formula & space group & system & theory & remark & result & lab value \\
\hline
4H-silicon carbide & P6$_{3}$mc & germanium incorporated on the silicon sublattice, 4H polytype, charge 0, on the Si site with 4 C at 1.89 to 1.90 Å, atom: Si with 4 C at 1.87 to 1.90 Å, 3.1 Å from the defect & PBEsol ΔSCF on r2SCAN geometries & such values missed their lab check; the frozen core may make Si's shifts 10 to 20% too large & Si 2p core-level shift relative to the same site in the perfect crystal -0.03 eV; Si 2p binding energy minus its site-averaged value in the defect-free lattice -0.01 eV & - \\
adlayer of CH$_{3}$C on the Al termination of Al$_{3}$Ta(110) & - & 1.4 nm² cell & rev-vdW-DF2 & the surface itself rearranges; at best metastable in rev-vdW-DF2 & work function at a coverage of 10.0 per nm² 3.48 eV & - \\
InGaZnO$_{4}$ (amorphous, low density, 4.75 g/cm³) & - & O atom (bonded to 3 In; 3.05 Å from the defect) at an O vacancy (charge +2; the missing O was bonded to 3 In; nearest metals In at 2.2 Å, In at 2.3 Å, In at 2.6 Å, Ga at 3.3 Å and Zn at 3.7 Å) & DFT (r2SCAN) & such values missed their lab check; a learned potential made the glass; includes a lasting rearrangement of the glass & ¹⁷O quadrupole coupling C_Q (eQV_zz/h) 5.54 MHz; η (EFG) 0.07 & - \\
reaction 3/4 RhSi(s) + SiHCl3(g) → 1/4 Rh3Si4(s) + 3/4 SiCl4(g) + 1/2 H2(g) & - & - & rev-vdW-DF2 & not checked against measurements & electronic contribution to the reaction energy -0.01 eV; ΔG$_{rxn}$ (200 °C, each gas at 1 bar) -0.08 eV; ΔG$_{rxn}$ (300 °C, each gas at 1 bar) -0.09 eV; ΔG$_{rxn}$ (400 °C, each gas at 1 bar) -0.10 eV & - \\
amorphous In-Ga-Zn oxide (In:Ga:Zn = 1:3:6) & - & Zn atom (bonded to 4 O at 1.89 to 2.01 Å), defect-free, quenched sample 4 & LAK on r2SCAN geometries & such values missed their lab check; a learned potential made the glass & ⁶⁷Zn NMR quadrupolar coupling parameter C_Q -18.9 MHz & - \\
rhombohedral antimony telluride & - & ruthenium interstitial & DD-RSH-CAM & an unsure finite-size correction; a lower state may be missing; spin-orbit coupling matters here, and is left out; less sure for a partly filled d or f shell; a charge may not be stable; this method missed its lab check & (0/2−) defect level above the top of the valence band 0.17 eV; (0/2−) defect level below the bottom of the conduction band 0.11 eV & - \\
the reaction CH3CH2CH2* → CH3CHCH2* + H* on Al/Sc-terminated Al3Sc(111) & - & - & RPBE//rev-vdW-DF2 & not checked against measurements & ΔE of reaction with adsorbates at infinite separation 0.30 eV & - \\
bixbyite In2O3 & Ia-3 & Li on In's site, C2-symmetric In site, charge -2, no free-carrier scattering & r2SCAN + T-matrix and Boltzmann transport & this method missed its lab check on dopants that give free carriers; the defect's scattering is probably a little low; the change in the bonds probably reaches beyond the atoms calculated; rough, as an atom is too loosely held to be harmonic & defect density threshold for 10% suppression of κ$_{ph}$ at T = 300 K 4.4e+19 cm⁻³; defect density threshold for 50% suppression of κ$_{ph}$ at T = 300 K 7.3e+20 cm⁻³ & - \\
amorphous HfO2 between W(110) electrodes & - & O atom (bonded to 1 W at 1.98 Å and 3 Hf at 2.16 to 2.55 Å; 2.2 Å into the amorphous HfO2 from the electrode's outer plane) in a stack & PBEsol ΔSCF on r2SCAN geometries & atoms' shifts narrowly missed their lab check; one small model of the interface; the stack has a lower, rebuilt form; the shift's zero is unsure by a few tenths of an eV & ΔE$_{B}$(O 1s) relative to the a-HfO$_{2}$ average taken 3–5.5 Å from the metal electrode -0.03 eV; initial-state shift of the oxygen 1s binding energy from its average in the amorphous HfO$_{2}$ at distances of 3 to 5.5 Å from the metal 0.34 eV; final-state screening component of the O 1s XPS shift relative to the mean line 3–5.5 Å into the amorphous HfO$_{2}$ from the metal -0.37 eV & - \\
amorphous SiO2 with 4.1 OH per nm² & - & reaction [C4H7O2]* + Mo(CO)6 → [C4H7O2]Mo(CO)5* + CO at a full inhibitor layer of butanoic acid (bound by nPrCOOH + OH* → C4H7O2* + H2O; 3.4 per nm²), 1.45 nm² cell, gas at 10 Pa & transition-state theory on rev-vdW-DF2//r2SCAN+rVV10 & not checked against measurements; an unconfirmed saddle; one patch of a glass that a learned potential made; the separated products may be too high; the slab has a lower form; with estimated vibrations & log10 of net reaction events per site per second at 150 °C, disregarding competing reactions -7.2; log10 of net reaction events per site per second at 250 °C, disregarding competing reactions -5.8; log10 of net reaction events per site per second at 350 °C, disregarding competing reactions -4.8 & - \\
the reaction CH2CCHCHCHCHCHCH* → CHCHCHCHCHCHCCH* + H* on Al-terminated θ-CuAl2(001) & - & - & RPBE//rev-vdW-DF2 & - & energy barrier for the surface reaction from the adsorbed initial state 1.90 eV & - \\
Cl⁻ + GeCl$_{2}$(NC$_{4}$H$_{8}$) dissociation channel of isolated GeCl$_{3}$(NC$_{4}$H$_{8}$)⁻ & - & ligand: pyrrolidino & ωB97M-V//ωB97X-D3(BJ) & not checked against measurements & energy change on dissociation at 0 K 1.65 eV & - \\
bare Cu(111) & - & F atom (in F3Ge; bonded to Ge) of reacted GeF4 (split into F3Ge (on Cu) and F (on Cu)), coverage 1.14 per nm² & RPBE ΔSCF on r2SCAN+rVV10 geometries & its lab check passed, but had no case like this; other products may be lower & F 1s core-electron binding energy (CEBE) from E$_{F}$ on a scale anchored to one measured line 684.27 eV & - \\
hexagonal LiPt & P$\bar{6}$m2 & - & DFT (PBEsol) & - & lattice parameter a 2.7194 Å; unit-cell edge length c 4.2039 Å & a = 2.728, c = 4.226 Å (diffraction) \\
ferroelectric orthorhombic phase of HfO$_{2}$ with 50% Zr on cation sites, the dopants filling neighbouring cation layers perpendicular to [100] one after another & - & stress-free, Hf16Zr16O64 cell, uniform polarization reversal through the tetragonal structure & r2SCAN+rVV10 & - & average displacement of the anions with respect to the cations 0.575 Å; Z* of an anion averaged over its travel -1.96 e & - \\
a Ga dangling bond (backed by three N) near the interface of SiO2 on the polar faces of Al0.25Ga0.75N & - & 0.6 Å into the Al0.25Ga0.75N from interface 1, the metal face, (0001), of Al0.25Ga0.75N against SiO2, total charge 0, reaction: Ga• + HCl → Ga-Cl + H & RPBE & one path at one site in one model; the released atom ends up bonded, not free; an end point may not be fully relaxed; may include a change elsewhere in the stack; more than one step, with one saddle converged; not checked against measurements & transition-state energy relative to the isolated neutral dangling bond and gas-phase HCl 1.87 eV & - \\